With r2SCAN+D4, we obtain for the (11-20) surface of LuLaO2 (R-3m) (8.4 Å film) a surface energy of 1.6 J/m².

With DFT (r2SCAN), we obtain for iron substituting for titanium in TiS2 (No. 141) (1 out of 8) a net spin moment of the cell of 2.024 μB and a largest spin moment on one atom of 2.129 μB.

With hybrid DFT (HSE06), we obtain for the rock salt YSb (001) surface (9.2 Å thick film) a computed band gap of 0.0 eV.

Calculations on Al substituting for Zn (site 2 of 4) in Zn4SeTe3 (P3m1) (25% Al) with DFT (r2SCAN) yield a lattice constant a of 4.361 Å, a lattice constant c of 13.52 Å, a mean distance from the doped site to its 4 nearest neighbours of 2.598 Å and a change in volume per atom of 2.662 %.

When undoped Ba2WO5 (Pnma) is measured, the band gap is 3.9 eV (powder, UV-vis diffuse reflectance). With DSH, we obtain for Co substituting for W in Ba2WO5 (Pnma) (1 in 4) (remark: doubtful) a computed widest gap near the Fermi level of 2.477 eV.

Calculations on beryllium substituting for aluminum in B2 RuAl (No. 221) (3.7% Be-doped) with DFT (PBEsol) yield a density of states within about 0.4 eV of the Fermi level of 0.768 states/eV per atom.

Calculations on CsAu2F7 (No. 15) with HISS+SOC yield a computed smallest direct gap of 5.198 eV.

With DFT (r2SCAN), we obtain for a film with its surfaces parallel to the (11-20) planes of RbMgCrBr6 (approximately 10 Å thick, with Cl on the outermost Br sites) a computed band gap of 1.5 eV.

Calculations on the (010) surface of Hf2CrN3 (Immm) (8.9 Å film) with MACE-MPA-0 (machine-learned potential) yield a surface energy of 1.1 J/m².

With r2SCAN+SOC, we obtain for Zr12PdIn3 (No. 123) a density of states within about 0.4 eV of the Fermi level of 0.979 states/eV per atom.

With HSE06@PBE, we obtain for an isolated sheet of BiSbS2I2 (No. 31) (layer number N = 1) an electron affinity of 3.7 eV.

Calculations on V5Rh4Pd (No. 123) with hybrid DFT (HSE06) (remark: doubtful: the k-mesh, or the interpolation on it, may be too coarse) yield a density of states within about 0.4 eV of the Fermi level of 0.781 states/eV per atom.

Calculations on the Co6Pd (100) surface (No. 139) (6.3 Å thick film) with DFT (r2SCAN) yield a surface energy of 2.4 J/m².

With hybrid DFT (HSE06), we obtain for selenium substituting for iodine in Sr2ZnO2I2 (No. 12) (1 out of 12) a lattice constant a of 11.65 Å, a lattice constant b of 4.182 Å, a lattice constant c of 8.574 Å and a change in volume per atom of -0.146 %.

Calculations on the (110) surface of HfTa3Si2 (Fmm2) (8.8 Å film) with HISS+SOC yield a computed band gap of 0.0 eV.

Calculations on niobium substituting for tin in wurtz-stannite Ag2CdSnS4 (1 out of 4) with MS0 yield a net spin moment of the cell of 0.964 μB and a largest spin moment on one atom of 0.678 μB.

With N12-SX, we obtain for the Ca2MgSbBi (100) surface (No. 36) (9.4 Å thick film) a computed band gap of 0.8 eV.

Calculations on the Sc2S3 (010) surface (No. 70) (5.1 Å thick film) with r2SCAN+rVV10 yield an ionization potential of 6.0 eV.

Experimentally, Fe3Al (D03, Fm-3m) has an ordered moment of 1.46 μB (for Fe, Fe1 site). Calculations on Fe3Al (No. 194) with BLYP yield a density of states within about 0.2 eV of the Fermi level of 0.698 states/eV per atom, a spin polarisation near the Fermi level of -27.43 % and a largest spin moment on one atom of 2.218 μB.

With SG4, we obtain for an isolated sheet of SnSe an electron affinity of 3.4 eV.

Calculations on SrRhO6I (No. 149) with r2SCAN+rVV10 yield a formation energy of -1.4 eV per atom.

Experiment gives SiO2 (phase not stated) a band gap of 9.0 eV (indirect). With r2SCAN+rVV10, we obtain for SiO2 (No. 148) a computed widest gap near the Fermi level of 6.253 eV and a computed gap between filled and empty levels of 6.253 eV.

With hybrid DFT (HSE06), we obtain for N substituting for O in antiperovskite Rb3AuO (Pm-3m) (1 in 7) a substitution energy of 5.0 eV.

With DFT (PBEsol), we obtain for the Y5SbBi4 (100) surface (No. 71) (6.6 Å thick film) a work function of 3.9 eV.